Na$_5$P$_3$O$_{10}$ (sodium tripolyphosphate) in No. 15 by DFT-r2SCAN → atomic volume 12.8 Å³ per atom [expt.: volume 13.08 Å³/atom (diffraction)]
CrTiVO$_6$ in No. 102 by r2SCAN+U → atomic volume 10.0 Å³ per atom
Fr2MnH5 in I4mm by DFT-r2SCAN → atomic volume 24.1 Å³ per atom
HfFeCo$_2$B in No. 123 by DFT-r2SCAN → atomic volume 11.3 Å³ per atom
PuIr4B4 in P42/n by DFT-r2SCAN → atomic volume 12.8 Å³ per atom
C$_4$H$_4$N$_4$O$_2$ in No. 56 by r2SCAN+rVV10 → atomic volume 10.0 Å³ per atom
Sr$_2$CoInO$_5$ in No. 36 by r2SCAN+U → atomic volume 13.6 Å³ per atom
FrLiSnF$_6$ in No. 149 by DFT-r2SCAN → atomic volume 18.8 Å³ per atom
Ra3Mn2O8 in R-3m by r2SCAN+U → atomic volume 16.7 Å³ per atom
Fr$_2$ThPo$_3$ in No. 12 by r2SCAN+rVV10 → atomic volume 49.2 Å³ per atom
Rb$_2$Pu(PO$_4$)$_2$ in No. 147 by r2SCAN+U → atomic volume 18.4 Å³ per atom
Li$_5$Ni$_5$Sn$_2$O$_{12}$ in No. 5 by r2SCAN+U → atomic volume 9.3 Å³ per atom